## Ni3Al5 (space group P4/mmm)
DFT (PBE) results
remark: doubtful: the k-mesh, or the interpolation on it, may be too coarse
electronic density of states near the Fermi level (within about 0.2 eV): 0.273 states/eV per atom

## ordered HgS₀.₅Te₀.₅ (space group P3m1), (0001) in-plane biaxial strain of -1%
PET-MAD-S 1.6 (machine-learned potential) results
volume: 30.3 Å³ per atom

## RuHfSr₂O₆ (space group P4/mcc), (001) in-plane biaxial strain of +1.2%
DFT (PBE) results
remark: doubtful
electronic density of states near the Fermi level (within about 0.4 eV): 0.278 states/eV per atom
spin polarization P close to the Fermi level: -49.98 %
maximum local spin moment: 1.396 μ_B
strain energy per atom: 3.337 meV atom⁻¹

## CoTi (space group P-6m2)
DFT-LDA results
formation enthalpy: -0.06 eV/atom
measured: CoTi (Pm-3m): formation enthalpy = -82.6 kJ/mol (298 K, direct synthesis calorimetry)